Simulation summary

When Mg3 Se2 Te1 [#9] is calculated with DFT (PBEsol), the Debye temperature from elastic wave velocities is 217.6 K.
When the neutral Y vacancy (VY) in Ir2 Mg3 Y3 Zn1 [#157] (cell size N_atoms = 27) is calculated with DFT (PBEsol), the electronic DOS in a window of about ±0.4 eV centered on the Fermi energy is 0.624 states/eV per atom.
We ran DFT (PBEsol) on the (110) Al1 Co1 Ir1 Mg1 surface [#216] (t_film = 16.8 Å) and found that its theoretical bandgap is 0.0 eV.
We ran HSE06 hybrid DFT on the (100) Ge2 Np1 Pd2 surface [#139] (t_film = 4.1 Å) and found that its electronic DOS in a window of about ±0.2 eV centered on the Fermi energy is 0.534 states/eV per atom, its spin polarization near the Fermi level is 9.83 % and its largest atomic spin magnetic moment is 3.798 Bohr magnetons.
When the neutral Ga vacancy (VGa) in Ga3 In3 O12 W1 [#146] (38-atom simulation cell, with respect to the elemental phases) is calculated with HSE06 hybrid DFT, the defect formation energy is 9.4 eV.
When an As dopant on a Pt site (AsPt) in Al3 Pt2 [#164] (sublattice concentration 1/18) is calculated with PET-OMat-S (machine-learned potential), the energy of substitution is 3.1 eV.
We ran r2SCAN meta-GGA on the (010) Nb2 Se4 V1 surface [#12] (t_film = 5.2 Å) (remark: not the ground state; doubtful) and found that its surface energy σ is 0.9 J/m^2.
When an Al dopant on a Cu site (AlCu) in beta-CuCNS [#160] (sublattice concentration 1/8) is calculated with DFT (PBEsol), the energy of substitution is 1.6 eV.
We ran HSE06 hybrid DFT on ordered Cd0.75Zn0.25Te [#26] and found that its ΔEf is -0.6 eV per atom.
We ran r2SCAN meta-GGA on Al1 Co2 Ta2 [#127] and found that its lattice parameter a is 6.819 Å and its lattice parameter c is 3.062 Å.
We ran PET-OMAD-S (machine-learned potential) on a Cl dopant on a Te site (ClTe) in palladium ditelluride [#205] (sublattice concentration 1/16) and found that its energy of substitution is -0.1 eV.
We ran r2SCAN meta-GGA on the neutral Ge vacancy (VGe) in Ge1 La1 N1 Ni2 [#15] (30-atom simulation cell, with respect to the elemental phases) and found that its defect formation energy is 2.8 eV.
We ran DFT (PBEsol) on the (001) F3 Nb2 O2 surface [#15] (t_film = 8.1 Å) and found that its electronic DOS in a window of about ±0.2 eV centered on the Fermi energy is 0.388 states/eV per atom.
When a (100)-oriented slab of Cu1 Ir1 (~11 Å slab cut parallel to {111} of the cubic parent structure, with Pt occupying the outermost Cu sites) is calculated with TASK, the electronic DOS in a window of about ±0.2 eV centered on the Fermi energy is 1.039 states/eV per atom.
We ran r2SCAN+rVV10 on a Cd dopant on an Al site (CdAl) (site 2 of 2) in Al2 Ga1 N5 Sc2 [#160] (sublattice concentration 1/8) and found that its total spin moment per cell is 1 Bohr magnetons and its largest atomic spin magnetic moment is 0.118 Bohr magnetons.
We ran HSE06 hybrid DFT on a Ta dopant on a vanadium site (Ta_V) (site 1 of 3) in Nb1 O10 V3 [#6] (Ta doping level: 8.33%) and found that its theoretical widest band gap in the vicinity of the Fermi level is 3.274 eV and its theoretical gap between the highest occupied and lowest unoccupied levels is 3.274 eV.
We ran AM05 on the (110) Pd5 Sc1 Zn4 surface [#123] (t_film = 6.7 Å) (remark: doubtful: it includes the strain energy of another functional's geometry) and found that its surface energy σ is 1.4 J/m^2.
We ran HSE06 hybrid DFT on a H dopant on an O site (HO) (site 1 of 3) in θ-alumina (H doping level: 2.78%) and found that its lattice parameter a is 11.80 Å, its unit-cell parameter b is 2.902 Å, its lattice parameter c is 5.671 Å, its average of the 3 shortest interatomic distances from the doping site is 1.885 Å and its change in average atomic volume is 0.692 %.
When Co1 Fe5 Pt4 [#47] is calculated with r2SCAN meta-GGA, the electronic DOS in a window of about ±0.2 eV centered on the Fermi energy is 0.652 states/eV per atom, the spin polarization near the Fermi level is -63.36 %, the Voigt–Reuss–Hill shear modulus is 74.24 GPa, the Hill Young's modulus EH is 199.3 GPa, the largest atomic spin magnetic moment is 3.319 Bohr magnetons and the ν_VRH is 0.342.
We ran HSE06 hybrid DFT on a Bi dopant on a Ge site (BiGe) (site 1 of 8) in Ge8 S1 Se6 Te1 [#6] (sublattice concentration 1/16) and found that its theoretical widest band gap in the vicinity of the Fermi level is 0.864 eV and its theoretical gap between the highest occupied and lowest unoccupied levels is 0.000 eV.
We ran TASK on a N dopant on an O site (NO) (next to 2 La, 1 Lu and 1 Y) in La3 Lu1 O9 Y2 [#156] (N doping level: 11.1%) and found that its theoretical widest band gap in the vicinity of the Fermi level is 1.472 eV and its theoretical gap between the highest occupied and lowest unoccupied levels is 1.472 eV.
When a neutral Sn vacancy in LiZrRhSn [F-43m] (32-atom cell) is calculated with rev-vdW-DF2, the theoretical widest band gap in the vicinity of the Fermi level is 0.673 eV and the theoretical gap between the highest occupied and lowest unoccupied levels is 0.000 eV.
We ran LDA+SOC on an atomically thin sheet of 2H-cadmium iodide [#164] (3L) and found that its theoretical Eg (direct) is 1.958 eV. Experiment gives CdI2 (P63mc) a smallest direct gap of 3.8 eV (at an unstated temperature, by optical reflectivity, on a single crystal).
We ran DFT (PBEsol) on the (10-11) Ir3 Zn2 surface [#166] (t_film = 4.7 Å) and found that its electronic DOS in a window of about ±0.2 eV centered on the Fermi energy is 1.328 states/eV per atom.
When a C dopant on a P site (CP) in NiAs-type aluminum phosphide (sublattice concentration 1/18) is calculated with PET-OMAD-S (machine-learned potential), the energy of substitution is 2.2 eV.
When the (010) ordered Sn0.75Ge0.25Se surface [#13] (t_film = 16.6 Å) is calculated with rMS-RPBEl (remark: doubtful: it includes the strain energy of another functional's geometry), the surface energy σ is 0.1 J/m^2.
When Pt1 Ru3 W2 [#1] is calculated with r2SCAN meta-GGA, the cell volume per atom is 15 Å3/atom.
We ran DFT (PBEsol) on the neutral W vacancy (VW) (6-fold site) in Al1 C2 Ta2 W1 [#156] (cell size N_atoms = 48) and found that its electronic DOS in a window of about ±0.4 eV centered on the Fermi energy is 0.281 states/eV per atom.
We ran BEEF-vdW on a Pt dopant on a Pd site (PtPd) (site 2 of 3) in Ba2 Pd4 Sb3 Sn1 [#21] (sublattice concentration 1/12) and found that its electronic DOS in a window of about ±0.4 eV centered on the Fermi energy is 0.527 states/eV per atom.
We ran r2SCAN-L on MnNi3Ga2 [P-3m1] and found that its theoretical bandgap is 0.0 eV.
When the (110) surface of Zr8N3O2 [C2/m] (5.5 Å film) is calculated with r2SCAN meta-GGA, the electronic DOS in a window of about ±0.2 eV centered on the Fermi energy is 0.750 states/eV per atom.
When a neutral W vacancy (next to 4 Ta and 4 W) in Ta2Nb2W7Mo [P3m1] (36-atom cell, from the pure elements) is calculated with rMS-RPBEl (remark: doubtful: it includes the strain energy of another functional's geometry), the defect formation energy is 4.2 eV.